Calculated properties

ReO3-type aluminum trifluoride, -3% equibiaxial strain in (001) by GW (G0W0@PBEsol) → calculated direct gap E$_{g}$,dir 13.45 eV; vs measured: unstrained AlF3 (R-3c): band gap 11.0 eV (approximate value)
Mg$_{3}$P$_{2}$ (trimagnesium diphosphide) (space group No. 224) by PBE+rVV10L → calculated direct gap E$_{g}$,dir 1.169 eV; vs measured: Mg3P2 (Ia-3): band gap 1.6 eV (approximate value)
LiBaGaP$_{2}$ (space group No. 119) by HSE06@PBE → calculated direct gap E$_{g}$,dir 1.161 eV
pyrite-type CdSe2 (space group Pa-3) by HSE06@PBE → calculated direct gap E$_{g}$,dir 1.620 eV
Tl$_{2}$MoO$_{6}$ (space group No. 162), in the In$_{2}$MoO$_{6}$ lattice by HSE06@PBE → calculated direct gap E$_{g}$,dir 3.269 eV
KCuTiN2 (space group P-4m2) by LDA → calculated direct gap E$_{g}$,dir 1.323 eV
ZrGeSi$_{4}$N$_{8}$ (space group No. 6) by PBE → calculated direct gap E$_{g}$,dir 2.676 eV
CsLi$_{3}$S$_{2}$ (space group No. 164), -2% equibiaxial strain in (0001) by r2SCAN+SOC → calculated direct gap E$_{g}$,dir 3.295 eV
WO$_{3}$ (tungstic oxide) (space group No. 129), +3% [110] uniaxial strain, lateral dimensions fixed by HSE06@PBE → calculated direct gap E$_{g}$,dir 2.154 eV; vs measured: unstrained WO3 (P21/c): smallest direct gap 3.5 eV (direct optical gap, photoelectrochemical)
GeSi$_{3}$O$_{8}$ (space group No. 65) by PBEsol → calculated direct gap E$_{g}$,dir 3.705 eV
MgZnO$_{2}$ (space group No. 156) by BLYP → calculated direct gap E$_{g}$,dir 1.848 eV; vs measured: MgZnO2 (alloy, P63mc): band gap 4.5 eV (film)
tetragonal hafnium dioxide, sheared by +3% between the [001] and [100] axes by HSE06@PBE → calculated direct gap E$_{g}$,dir 6.613 eV; vs measured: unstrained HfO2 (phase not stated): smallest direct gap 5.9 eV
GeSiO4 (space group C2/m), at 1.5 GPa by vdW-DF-cx → calculated direct gap E$_{g}$,dir 2.853 eV
W$_{4}$Se$_{5}$S$_{3}$ (space group No. 8), -1.2% equibiaxial strain in (100) by PBE+D3(BJ) → calculated direct gap E$_{g}$,dir 1.213 eV
3C-carborundum by GW (G0W0@PBE) → calculated direct gap E$_{g}$,dir 5.612 eV; vs measured: smallest direct gap 6.0 eV (3C, 298 K)
YGaAlN$_{3}$ (space group No. 44), +2.4% equibiaxial strain in (001) by LDA → calculated direct gap E$_{g}$,dir 1.374 eV